formula	symmetry	case	measured	method	remark	result
W3MoGe	P4/nmm	(001) surface	-	r²SCAN	-	surface energy per unit area 1.21 J/m²
Cs24Sn7As2Te22Se	No. 1	spin polarization neglected	-	HSEsol	-	atomic volume 45.4 Å³/atom
In2AlAs3	No. 31	-	-	r²SCAN+rVV10	-	compression modulus 65 GPa
Ni2Pb3Bi4	No. 31	-	-	r²SCAN	-	atomic volume 28.8 Å³/atom
LaTaNi2Si2	No. 187	-	-	r²SCAN	-	total magnetic moment per atom 0.00 μB/atom
(10-11) CuNbO3 surface	No. 161	-	-	r²SCAN	may be polar	surface energy per unit area 1.07 J/m²
SrLuCuS3	No. 63	-	-	r²SCAN	-	shear modulus μ 25 GPa; Young modulus 65 GPa
(1 1 0) MgRh2Ga surface	No. 123	-	-	r²SCAN	-	work function 4.41 eV
TbCrSi	P-62m	-	-	r²SCAN	-	shear modulus μ 64 GPa; Young modulus 154 GPa
La2ScPdGa	Cmmm	-	-	r²SCAN	-	enthalpy of formation -0.58 eV/atom
(1 0 0) Sb3TeSe3 surface	No. 217	-	-	r²SCAN+rVV10	-	work function 4.17 eV
Sc6Ge5Se18	P-3m1	(0001) surface	-	r²SCAN+rVV10	-	surface energy per unit area 0.15 J/m²
ZnV3O8	C2/c	-	-	r²SCAN+U	-	maximum magnetic moment on an individual atom 0.70 μB; saturation magnetisation μ_0M_s 0.08 T; energetic preference for ferromagnetism over the lowest-lying alternative ordering 1 meV per magnetic atom
Ni2GaGe	No. 4	-	-	r²SCAN	-	mass per unit volume 8.71 g cm⁻³; cohesive energy per atom 4.28 eV/atom; DOS at the Fermi level 0.418 per eV per atom
(11-20) Y2MgO2Se2 surface	No. 166	-	-	PET-MAD, on structures that it relaxed and DFT didn't	on (11−20), next to O and Y	H2 dissociation barrier starting from the gas-phase molecule, with energies and relaxed structures from a machine-learned interatomic potential 0.54 eV; dissociation barrier of adsorbed H2 (MLIP, on MLIP-relaxed structures) 0.70 eV; transition-state energy ETS for dissociative adsorption of H2 (ML force field for both relaxation and energies) 0.54 eV
Y6Al3O	No. 36	-	-	r²SCAN+rVV10	the magnetic order is undecided	total magnetic moment per atom 0.07 μB/atom
Mg10Sb2Te7	Imm2	(010) surface	-	r²SCAN+rVV10	-	IP 5.41 eV
Tm2O2(CN2)	No. 164	-	-	HSE	4f levels left out	computed direct gap Eg^dir 5.29 eV
CsRbNi15In13Sb4	No. 160	-	-	r²SCAN+rVV10	-	mass per unit volume 7.78 g cm⁻³; formation energy ΔEcp relative to the most competing phases 35 meV per atom; cohesive energy per atom 3.80 eV/atom; DOS at the Fermi level 0.40 per eV per atom
SrGe	No. 14	-	SrGe (Cmcm): volume 28.46 Å³/atom (diffraction)	r²SCAN	-	atomic volume 28.4 Å³/atom
KAl2PSe2	No. 115	point defect As_Se	-	the study of a defect (r²SCAN, against HSE06's band edges)	-	defect formation energy E_f (EF at midgap, most favorable chemical potentials) 0.61 eV; acceptor-related photoluminescence band maximum ħω_max 1.20 eV; classical capture barrier height in the configuration coordinate diagram 0.85 eV
Fe3Pd8	No. 12	-	-	r²SCAN	-	enthalpy of formation -0.15 eV/atom
CsPtGa4Si2	No. 123	-	-	r²SCAN	-	total magnetic moment per atom 0.00 μB/atom
LaTiGe	No. 129	elements: metals	-	r²SCAN	-	lowest antisite pair formation energy 2.64 eV